Crystal	Symmetry	Case	Theory	Remark	Theoretical band gap E_g [eV]	experiment
ordered WSe₁.₅Te₀.₅	P-3m1, no. 164	P-3m1 atomic arrangement with 5% mixed pairs	LDA	-	0.57	-
Ge2 Sb2 Se5	Cm, no. 8	+0.8% equibiaxial strain in (010)	HSEsol	-	0.24	-
thortveitite-type indium germanate	-	shear strain of +5.4% between the [100] and [010] directions	PBE	-	1.97	unstrained In2Ge2O7 (C2/m): band gap 4.43 eV
Ba1 I1 P1	Cc, no. 9	+2.4% equibiaxial strain in (100)	PBE	doubtful: the gap is so narrow that the bands may be crossed or inverted	0.12	-
In2Ga3AlAs6	Cm	+1% biaxial strain in the (001) plane	HSE06	-	0.92	-
La1 O9 Ta3	C2/m, no. 12	-	rev-vdW-DF2	-	2.32	La1 O9 Ta3 (perovskite): band gap 3.87 eV
C2 Si1 Zr1	P3m1, no. 156	-	HSE06@PBE	-	0.97	-
Mo2CoCu	Pmm2	at 8 GPa	PBE	-	0.00	-
ordered W₀.₅Mo₀.₅O₃	Amm2, no. 38	+2% biaxial strain in (001), no Poisson relaxation	HSE06@PBE	-	2.89	-
Ca3 Ga8	Immm, no. 71	+2% biaxial strain in (001), no Poisson relaxation	PBEsol	-	0.00	-
ordered Na₀.₅Li₀.₅Te	P6₃/mmc, no. 194	+1.5% equibiaxial strain in (0001)	PBEsol+D3(BJ)	-	0.00	-
Hf1 Se4 Si1	Cmmm, no. 65	-	PBE	-	0.00	-
Co1 Cu1 H4 O4	P-1, no. 2	-	rVV10	doubtful: the gap is so narrow that the bands may be crossed or inverted	0.14	-
ordered W₀.₅Mo₀.₅SSe	P-6m2, no. 187	-4.5% biaxial strain in (0001), no Poisson relaxation	HSE06@PBE	-	1.23	W0.5Mo0.5SSe (alloy, P63/mmc): optical gap 1.74 eV (nanostructure, UV-Vis absorbance)
ordered AlSe₀.₅S₀.₅	Pmn2₁, no. 31	ε_[001] = -0.5%, uniaxial	HSE06@PBE	-	2.42	-
InAl2Sb3	P3m1	-	GW (G₀W₀@PBE)	-	0.97	-
Al1 Lu1 O6 Sc2	P-6m2, no. 187	external pressure of 1.5 GPa	LAK	-	4.22	-
ordered MgS₀.₂₅Se₀.₂₅Te₀.₅	Pm, no. 6	-	PBE+D3	-	1.57	-
Ti2Si2S4TeSe3	-	sheet	HSE06	-	0.00	-
Ba1 O4 Pb1 Ti1	I4mm, no. 107	-	HSEsol	-	2.75	-
Lu1 O7 Sc1 Zr2	Imma, no. 74	-	r²SCAN0	-	4.60	-
Hg5SSe3Te	Imm2	-	HSE06	-	0.00	-
Ge1 N4 Si2	Pm, no. 6	external pressure of 20 GPa	PBE	-	4.19	-
Ga3 N1 Se3	P-62m, no. 189	-	PBE+D3(BJ)	-	1.23	-
Ag1 La1 O2	I4₁/amd, no. 141	lattice fixed to that of AgNdO₂	HSE03	-	1.31	-
ordered In₀.₂₅Ga₀.₂₅Al₀.₅N	I-4, no. 82	external pressure of 7.5 GPa	PBEsol	-	2.27	-
Ga1 Nb1 O7 Sr3	I4mm, no. 107	-	HSE06	-	1.69	-
chalcopyrite CuTlSe₂	-	-	PBE	-	0.00	-
CdCl2	P-4m2	-	r²SCAN	-	3.33	CdCl2 (R-3m): band gap 6.4 eV (single crystal, near-normal-incidence reflectance)
As1 Ga3 N1 P1	P3m1, no. 156	+2.4% biaxial strain in (11-20), no Poisson relaxation	PBE	-	0.00	-
Ge1 W2	Ibam, no. 72	-	AM05	-	0.00	-
As1 Mg1 Na1	P4/nmm, no. 129	-	PBE	-	0.88	-